{"compound": "Ca3MgHfSi3O12", "space_group": "Ia-3", "method": "DFT-r2SCAN", "shear modulus [GPa]": 82, "Young's modulus [GPa]": 206}
{"compound": "Al4GeO8", "space_group": "#12", "method": "DFT-HSE06", "magnetic moment [μB per atom]": 0.00}
{"compound": "Y4Mg3S9", "space_group": "I41/amd", "method": "DFT-r2SCAN", "bulk modulus [GPa]": 65}
{"compound": "VTiN2", "space_group": "#166", "method": "DFT-PBEsol", "formation energy [eV per atom]": -1.55}
{"compound": "CuAu4Be", "space_group": "P4/mmm", "method": "DFT-r2SCAN", "volume [Å³ per atom]": 14.9}
{"compound": "Nb12Cs5O32", "space_group": "#12", "method": "DFT-r2SCAN", "magnetic moment [μB per atom]": 0.00}
{"compound": "TaHfSi", "space_group": "#62", "method": "DFT-r2SCAN", "bulk modulus [GPa]": 179}
{"compound": "sodium niobate", "space_group": "#161", "method": "r2SCAN+rVV10", "density-of-states mass of the electrons [mₑ]": 3.11, "density-of-states mass of the holes [mₑ]": 15.63, "electrons' least distance to the next band, among the states near their edge [eV]": 0.00, "electron mass in the lightest direction [mₑ]": 1.01, "electron mass in the heaviest direction [mₑ]": 1.43, "distance from the electrons' edge to the other spin's [eV]": 0.00}
{"compound": "β-silver aluminate(210) surface", "method": "DFT-r2SCAN", "surface energy [J/m²]": 1.30}
{"compound": "BeZnSe2", "space_group": "#31", "method": "HSEsol", "calculated least direct gap [eV]": 3.10, "calculated band gap with spin-orbit coupling [eV]": 3.02, "density [g/cm³]": 4.97, "energy above competing phases [meV/atom]": 31}
{"compound": "Ba3Pt4Au11", "space_group": "P-62m", "method": "DFT-r2SCAN", "volume [Å³ per atom]": 21.4}
{"compound": "TcPt4", "space_group": "I4/m", "system": "interstitial C", "method": "DFT-r2SCAN", "binding energy of one added C atom [eV]": -1.72, "volume that one added C atom takes up [Å³]": 4.9, "change of the cell's net moment with one C atom added [μB]": 0.00}
{"compound": "Zn3Mg2Sb4O15", "space_group": "#158", "method": "DFT-r2SCAN", "shear modulus [GPa]": 91, "Young's modulus [GPa]": 235}
{"compound": "MoTaBa2O6", "space_group": "#225", "method": "DFT-r2SCAN", "density [g/cm³]": 7.80, "cohesive energy [eV/atom]": 6.46}
{"compound": "orthorhombic Sr2Ge", "space_group": "Pnma", "system": "(001) surface", "method": "RPBE", "adsorption energy of C by RPBE [eV]": 3.19}
{"compound": "NaTaTe2", "space_group": "P63/mmc", "system": "(0001) surface", "method": "r2SCAN+rVV10", "surface energy [J/m²]": 0.64}
{"compound": "Ti21Sc6C26", "space_group": "#166", "method": "DFT-r2SCAN", "remark": "the magnetic order is undecided", "magnetic moment [μB per atom]": 0.02}
{"compound": "SnTaHfB3(010) surface", "space_group": "#63", "system": "sites: 1", "method": "the study of adsorption in the RPA (on RPBE's orbitals and r2SCAN's structures)", "adsorption energy of CO in the RPA [eV]": -0.06}
{"compound": "W3Ba2S8", "space_group": "#150", "method": "DFT-HSE06", "calculated band gap [eV]": 1.24}
{"compound": "CdAs2O6", "space_group": "P-31m", "method": "G0W0 from r2SCAN (with r2SCAN's spin-orbit coupling added)", "calculated least direct gap by G0W0 with spin-orbit coupling [eV]": 5.31, "calculated excess of the least direct gap over the band gap by G0W0 with spin-orbit coupling [eV]": 0.45}
{"compound": "SnAgRh2(110) surface", "space_group": "#225", "system": "slab: large", "method": "the study of adsorption in BEEF-vdW (on RPBE's structures)", "spread of the adsorption energy of H2O over BEEF-vdW's ensemble [eV]": 0.16, "spread of the adsorption energy of NH3 over BEEF-vdW's ensemble [eV]": 0.20, "spread of the adsorption energy of H2O less that of NH3 over BEEF-vdW's ensemble [eV]": 0.08}
{"compound": "GaCdON", "space_group": "#164", "method": "DFT-r2SCAN", "magnetic moment [μB per atom]": 0.00}
{"compound": "TiGe2", "space_group": "Cmcm", "method": "DFT-r2SCAN", "volume [Å³ per atom]": 16.1, "measured": "TiGe2 (Fddd): volume = 15.97 Å³/atom (diffraction)"}
{"compound": "Be3ReO2(OH)N2", "space_group": "Pm", "system": "gap: HSE06, wavelength: 589, thickness: 500", "method": "r2SCAN+rVV10 with independent particles and HSE06's gap, at 589 nm", "refractive index at 589 nm, if that lies below the direct gap": 2.54, "birefringence at 589 nm, if that lies below the direct gap": 0.457}